First-principles data

As measured, BaF2 (Fm-3m) has a smallest direct gap of 11.0 eV (fluorite, single crystal, Γ15-Γ1 interband transition, above exciton peak, reflection spectra). PBE0@PBE gives frankdicksonite (barium fluoride) a theoretical smallest direct gap of 9.524 eV.
revPBE predicts that Ti in Im-3m has a density of states within about 0.2 eV of the Fermi level of 2.313 states/eV per atom and a mean Fermi velocity of 2.950 10⁵ m/s.
r2SCAN predicts that Ga3Pd7 in C2/m, No. 12 has a density of states within about 0.2 eV of the Fermi level of 0.273 states/eV per atom.
In experiments on ScP (Fm-3m), the volume is 18.74 Å³/atom (diffraction). LDA predicts that rock-salt ScP in Fm-3m has a volume of 17.6 Å³/atom.
PBE gives Cu3AsP2Cl2 in Fmm2, No. 42 (at 3 GPa) a longest distance from As to its first shell of neighbours of 2.290 Å and a change in volume of -5.641 %.
GFN1-xTB (tight binding) predicts that Mo2Nb2SSe7 in P3m1, No. 156 (+1% biaxial (0001) strain at constant perpendicular cell length) has a density of states within about 0.4 eV of the Fermi level of 0.516 states/eV per atom, an energy relative to the unstrained cell of 1.701 meV/atom and a mean in-plane stress, positive in tension of 1.357 GPa.
PBE gives Hf3VS4Se4 in P-3m1, No. 164 a density of states within about 0.4 eV of the Fermi level of 0.257 states/eV per atom, a spin polarisation near the Fermi level of 58.59 % and a largest spin moment on one atom of 1.564 μB.
LAK gives GeSb2Se2Te2 in I-4m2, No. 119 (remark: doubtful: it includes the strain energy of another functional's geometry) a formation energy of 0.09 eV/atom.
Experimentally, CdSnO3 (Pnma) has a band gap of 3.0 eV (powder). HSE06@PBE predicts that CdSnO3 in C2/m has a theoretical band gap of 2.09 eV.
r2SCAN gives ZnBa2N2 in I4/mmm, No. 139 (-2% (100) biaxial strain) (remark: doubtful) a hole mass (harmonic mean over directions) of 0.712 m_e.
RPBE gives LaMg2Ge2 in P-3m1 (on the lattice of LaAl2Ge2) a density of states within about 0.2 eV of the Fermi level of 0.509 states/eV per atom.
PBEsol predicts that Na2TaNbO6 in P4/m (remark: doubtful) has a hole mass (harmonic mean over directions) of 1.651 m_e.
SevenNet-0 (machine-learned potential) gives Ba2ZrTiO6 in P4mm an energy relative to the Fm-3m structure of -2.94 meV/atom.
When BN (hexagonal layered, P63/mmc) is measured, the smallest direct gap is 6.36 eV (film, 300 K, photocurrent excitation spectroscopy). HSE06 predicts that c-boron nitride (-2.4% [110] uniaxial strain) has a theoretical smallest direct gap of 10.18 eV.
PBE predicts that AlIn2As3 in P3m1, No. 156 has a formation energy of -0.30 eV/atom.
PBEsol predicts that spinel Sc2ZnO4 (-2% (001) biaxial strain) has a volume of 11.5 Å³/atom.
SevenNet-0 (machine-learned potential) predicts that TiHf2CN2 in P-3m1, No. 164 has a shear modulus (Hill average) of 128.4 GPa, a Young's modulus (Hill average) of 338.0 GPa, an elastic constant C11 of 465.8 GPa, an elastic constant C12 of 219.9 GPa, an elastic constant C13 of 237.1 GPa and an elastic constant C33 of 438.5 GPa.
MACE-MPA-0 (machine-learned potential) gives AgAlAs2P2 in C2 a lowest optical phonon at the zone centre (negative if imaginary) of 14.99 cm⁻¹.
MACE-MPA-0 (machine-learned potential) predicts that Pb2HfZrO6 in P4/mmm has an elastic constant C44 of 65.86 GPa.
MACE-MPA-0 (machine-learned potential) predicts that KAlZr2O6 in Fm-3m has an elastic Debye temperature of 515.7 K.
r2SCAN predicts that ordered RuGe0.5Si0.5 in P4/mmm, No. 123 (-1% (110) biaxial strain) has a lattice constant a of 2.960 Å, a lattice constant c of 5.894 Å, a density of 9.744 g/cm³, a mean distance to the nearest neighbour of 2.528 Å, a shortest distance from Ru to its first shell of neighbours of 2.514 Å and a longest distance from Ru to its first shell of neighbours of 3.045 Å.
MACE-MPA-0 (machine-learned potential) predicts that AlGa2As3 in Cm, No. 8 has a bulk modulus of 72 GPa.
PW91 predicts that HfZrCN in P3m1 has a density of states within about 0.2 eV of the Fermi level of 0.320 states/eV per atom and a mean Fermi velocity of 5.061 10⁵ m/s.
PET-OMat-S (machine-learned potential) gives Co3Cu4 in R-3m a formation energy of 0.12 eV/atom.
HSE06 gives a nanosheet of Ge2SbScSe5 (isotropic in-plane strain of +2%) a theoretical smallest direct gap of 0.937 eV.
PBE predicts that a nanosheet of PtSnS4 (isotropic in-plane strain of +1%) has an electron affinity of 4.93 eV.
MACE-MPA-0 (machine-learned potential) gives InAl3O6 in R3 an elastic constant C44 of 98.89 GPa, a Poisson's ratio (Hill average) of 0.272, a longitudinal speed of sound in a polycrystal of 8.345 km/s, a transverse speed of sound in a polycrystal of 4.672 km/s and an elastic Debye temperature of 726.0 K.
PET-OMat-S (machine-learned potential) predicts that Pt2ZrSi3 in Pmc2_1, No. 26 has a lowest optical phonon at the zone centre (negative if imaginary) of 18.90 cm⁻¹.
PBEsol gives Zn4CdMgO6 in P3m1, No. 156 (+1% [1-100] uniaxial strain) (remark: doubtful: the gap is so narrow that the bands may be inverted) a hole mass (harmonic mean over directions) of 0.552 m_e.
PBE predicts that BiNiAgBr in R3m, No. 160 (at 4.5 GPa) has a density of states within about 0.2 eV of the Fermi level of 0.573 states/eV per atom and a mean Fermi velocity of 3.916 10⁵ m/s.
PBE gives Li2Na2TeSe3 in P3m1, No. 156 (at 1 GPa) a lattice constant a of 4.500 Å, a lattice constant c of 10.74 Å, a density of 3.742 g/cm³, a mean distance to the nearest neighbour of 2.727 Å, a shortest distance from Na to its first shell of neighbours of 2.864 Å and a longest distance from Na to its first shell of neighbours of 3.009 Å.
revTPSS predicts that AlGaInAs3 in P3m1, No. 156 has a formation energy of -0.28 eV/atom.